First-principles data

compound, symmetry, case, theory, remark, result, expt.
VWSe4, P-6m2, at the lattice parameters of TaWSe4, PBE, -, net magnetization 0.15 μ_B/atom, -
HfTiC2, Cm, -, PET-OMAD-S (machine-learned potential), -, lowest zone-centre optic mode frequency (negative when imaginary) 143.2 cm^-1, -
In2Al3Sb2As3, R3m, -, MACE-MPA-0 (machine-learned potential), -, lowest zone-centre optic mode frequency (negative when imaginary) 29.98 cm^-1, -
B2 ScPt, -, -, PBEsol, -, V/N 17.4 Å3/atom, volume 17.45 Å³/atom (diffraction)
rhombohedral BiFeO3, -, +2% [0001] uniaxial strain, rSCAN, not the ground state, maximum site-projected spin moment 4.119 Bohr magnetons; strain-induced change in total energy 1.781 meV/atom; σ_uniaxial (tensile > 0) 2.468 GPa, unstrained BiFeO3 (R3c): ordered moment 3.75 μB (for Fe)
Pt7Ni, P2/m, -1% biaxial strain in the (001) plane, MACE-MPA-0 (machine-learned potential), -, V/N 15.1 Å3/atom, -
beta-Si3N4, P6_3/m, at p = 10 GPa, r²SCAN, -, calculated bandgap energy 5.14 eV, Si3N4 (amorphous) at ambient pressure: band gap 5.0 eV (298 K)
ZrTiMoN3, P3m1, -, MACE-MPA-0 (machine-learned potential), -, Hill-averaged shear modulus GH 98.46 GPa; Young's modulus (Voigt–Reuss–Hill average) 260.0 GPa; elastic constant C11 355.0 GPa; elastic constant C12 169.8 GPa; elastic constant C13 193.0 GPa; elastic constant C33 346.6 GPa, -
ZnO, -, 2D slab, LDA, -, electron affinity (EA) 3.68 eV, -
TiSnS2Se2, C2/m, -, SCAN, -, density of states N(E) averaged over approximately EF ± 0.2 eV 0.230 states/eV per atom, -
Hf2ZrSSe5, P3m1, +1.6% (0001) biaxial strain, PBE+D3(BJ), -, unit cell dimension a 3.769 Å; c-axis lattice parameter 17.93 Å; mass density 6.590 g/cm3; mean distance to the closest neighbouring atom 2.658 Å; min. S–1NN distance 2.568 Å; maximum first-shell bond length around sulfur 2.568 Å, -
delta-WN, P-6m2, -, PBEsol, -, elastic constant C13 280.1 GPa; elastic constant C33 757.2 GPa; elastic constant C44 126.4 GPa; Voigt-Reuss-Hill Poisson ratio ν_VRH 0.306; longitudinal wave velocity of the polycrystalline aggregate 6.334 km s⁻¹; transverse acoustic velocity vT in polycrystalline form 3.349 km s⁻¹, -
CdZnO2, R3m, -0.5% (0001) biaxial strain, PBEsol, -, unit cell dimension a 3.338 Å; c-axis lattice parameter 17.04 Å; mass density 6.358 g/cm3; mean distance to the closest neighbouring atom 2.010 Å; min. Cd–1NN distance 2.153 Å; maximum first-shell bond length around cadmium 2.177 Å, -
SnTiC2, R-3m, -1.2% (0001) biaxial strain, PBEsol, -, density of states N(E) averaged over approximately EF ± 0.2 eV 0.216 states/eV per atom; average Fermi velocity 5.259 10⁵ m/s; strain-induced change in total energy 5.613 meV/atom; mean biaxial stress (tension positive) -5.883 GPa, -
GeSSe, P1, -, PBEsol, -, V/N 25.1 Å3/atom, -
LaScSi2O7, C2, -, PBE, doubtful, reciprocal of the direction-averaged inverse hole effective mass 2.071 m0, -
Mg2CdZn3Se6, P3m1, -, mBJ, -, electron effective mass m* 0.23 m0, -
MgTe, P6_3mc, +1% [11-20] uniaxial strain, PBEsol, -, static k value 7.9, "unstrained MgTe (β, wurtzite, P63mc): static permittivity 6.1"
KLaHf2O6, P4/mmm, -, r2SCAN+D3(BJ)-ATM, -, Hill-averaged shear modulus GH 99.50 GPa; Young's modulus (Voigt–Reuss–Hill average) 252.2 GPa; elastic constant C11 345.6 GPa; elastic constant C12 73.87 GPa; elastic constant C13 103.6 GPa, -
Ga3AlO6, Cm, -, PBE+D3(BJ), -, electron effective mass m* 0.28 m0, -
InS, I4/mcm, -, PBEsol, -, V/N 24.0 Å3/atom, InS (Pnnm): volume 23.29 Å³/atom (diffraction)
CaCu5-type LaCo5, -, "(0001) plane strained biaxially by +2%, remaining dimensions unchanged", PBE, -, density of states N(E) averaged over approximately EF ± 0.2 eV 1.750 states/eV per atom; spin polarisation of the electronic states near the Fermi level -81.39 %; maximum site-projected spin moment 1.547 Bohr magnetons; mean biaxial stress (tension positive) 4.777 GPa, "unstrained LaCo5 (P6/mmm): ordered moment 1.6 μB (for Co, 293 K, time-of-flight neutron powder diffraction)"
TiMoCN, P3m1, -, PBE, -, density of states N(E) averaged over approximately EF ± 0.2 eV 0.892 states/eV per atom; average Fermi velocity 2.582 10⁵ m/s, -
ZrH4, C2/c, -, LDA, -, total-energy difference E − E_Cmcm 1039 meV/atom, -
HYO2, Pnma, -, PBEsol, without LO-TO splitting, maximum zone-center phonon frequency (no LO-TO splitting) 2815 cm^-1, -
AgLaI4, Pmc21, -, PET-MAD-S 1.6 (machine-learned potential), without LO-TO splitting, maximum zone-center phonon frequency (no LO-TO splitting) 137 cm^-1, -
AlN, Fm-3m, -3% (110) biaxial strain, HSE06, -, calculated smallest direct gap 7.620 eV, "AlN (F-43m): smallest direct gap 5.93 eV (film, spectroscopic ellipsometry)"
Ti2P4Se, P-6m2, -, PBE, -, V/N 22.9 Å3/atom, -
312 MAX phase Ti3C2Ge, -, -1.5% (0001) biaxial strain, PBEsol, -, strain perpendicular to the (0001) plane 0.864 %, -
Al3InO6, R3, -, PBEsol, -, V/N 9.5 Å3/atom, -
MgSn7O8, I4mm, -, MACE-MPA-0+D3(BJ) (machine-learned potential), without LO-TO splitting, maximum zone-center phonon frequency (no LO-TO splitting) 571 cm^-1, -
Al2YScO6, P3m1, -, PBE, -, mass density 4.255 g/cm3; mean distance to the closest neighbouring atom 2.032 Å; unit cell dimension a 3.284 Å; c-axis lattice parameter 11.86 Å; d_avg (Al site to first-shell neighbours) 2.084 Å, -